{"compound": "orthorhombic antimony(III) oxide", "space_group": "Pccn", "system": "-1.5% uniaxial strain along [001]", "method": "PET-MAD-S 1.6 (machine-learned potential)", "volume [Å³ per atom]": 16.5, "lab value": "unstrained Sb2O3 (Pccn): volume = 16.50 Å³/atom (diffraction)"}
{"compound": "Pb3Te2Br2", "space_group": "C2/m", "method": "GGA-PBEsol", "remark": "doubtful", "static dielectric constant": 40.0}
{"compound": "cadmium hexafluorozirconate", "space_group": "R-3", "method": "HSE", "computed smallest direct gap [eV]": 8.489}
{"compound": "Sr3Ca3Ge10", "space_group": "C2", "method": "PET-OMat-S (machine-learned potential)", "shear modulus (Hill average) [GPa]": 23.14, "Young's modulus (Hill average) [GPa]": 58.25, "Poisson's ratio (Hill average)": 0.259, "longitudinal speed of sound in a polycrystal [km/s]": 3.913, "transverse speed of sound in a polycrystal [km/s]": 2.232, "elastic Debye temperature [K]": 253.3}
{"compound": "DyLi2Pb", "space_group": "Fm-3m", "method": "HSE", "computed band gap [eV]": 0.00}
{"compound": "FeSb2O6", "space_group": "P-31c", "method": "r²SCAN", "density of states within about 0.4 eV of the Fermi level [states/eV per atom]": 0.280, "spin polarisation near the Fermi level [%]": -82.48, "largest spin moment on one atom [μB]": 3.870}
{"compound": "C5FeSe5", "space_group": "C2/c", "system": "+1% biaxial strain in the (100) plane", "method": "r2SCAN+rVV10", "hole mass (harmonic mean over directions) [m_e]": 1.177}
{"compound": "AlB4N5", "space_group": "I-4m2", "method": "GFN1-xTB (tight binding)", "remark": "doubtful", "hole mass (harmonic mean over directions) [m_e]": 1.921}
{"compound": "K2FeSe2", "space_group": "Ibam", "method": "GGA-PBEsol", "volume [Å³ per atom]": 28.0}
{"compound": "MgYAu2", "space_group": "P6_3/mmc", "method": "GGA-PBEsol", "bulk modulus [GPa]": 96}
{"compound": "Rb2CdPb", "space_group": "Cmcm", "method": "GGA-PBEsol", "volume [Å³ per atom]": 41.4}
{"compound": "SrAg4", "space_group": "I4/mmm", "method": "HSE", "density of states within about 0.2 eV of the Fermi level [states/eV per atom]": 0.309}
{"compound": "CrVZrN3", "space_group": "P3m1", "system": "+1.5% biaxial strain in the (0001) plane, other dimensions held", "method": "OFR2", "remark": "doubtful", "density of states within about 0.2 eV of the Fermi level [states/eV per atom]": 0.573, "spin polarisation near the Fermi level [%]": -36.97, "largest spin moment on one atom [μB]": 2.490}
{"compound": "Hg2MgSTe2", "space_group": "I-4m2", "method": "GGA-PBEsol", "volume [Å³ per atom]": 31.0}
{"compound": "AuBiF6", "space_group": "Fm-3m", "method": "SevenNet-l3i5 (machine-learned potential)", "formation energy [eV per atom]": -1.66}
{"compound": "La2S2HF", "space_group": "P-6m2", "method": "HSE", "elastic Debye temperature [K]": 385.2}
{"compound": "Mo2W5", "space_group": "R-3m", "method": "r2SCAN+D3(BJ)-ATM+SOC", "density of states within about 0.2 eV of the Fermi level [states/eV per atom]": 0.426}
{"compound": "Sr3Au2Sn3Pb", "space_group": "P1", "system": "Cm order with 33% unlike pairs", "method": "r²SCAN", "remark": "doubtful: this method may have relaxed the cell to another structure than the given one", "density of states within about 0.4 eV of the Fermi level [states/eV per atom]": 0.422}
{"compound": "LaTiP2", "space_group": "R-3m", "method": "optB88-vdW", "density of states within about 0.2 eV of the Fermi level [states/eV per atom]": 0.575, "mean Fermi velocity [10⁵ m/s]": 3.958}
{"compound": "ordered Ag2Sn0.5Ge0.5SeTe2", "space_group": "Cm", "method": "PET-MAD-S 1.6 (machine-learned potential)", "volume [Å³ per atom]": 30.5}
{"compound": "CaFeOTe", "space_group": "P2_1/m", "system": "-1% biaxial strain in the (001) plane", "method": "HSE", "computed band gap [eV]": 2.54}
{"compound": "In5Sn3", "space_group": "P4/mmm", "method": "optB88-vdW", "volume [Å³ per atom]": 29.0}
{"compound": "C10H2CuF12O4", "space_group": "P-1", "method": "HSE06+D3(BJ)", "computed band gap [eV]": 3.80}
{"compound": "ordered Ba0.25Sr0.75ZrO3", "space_group": "Amm2", "method": "GGA-PBEsol", "computed smallest direct gap [eV]": 3.560}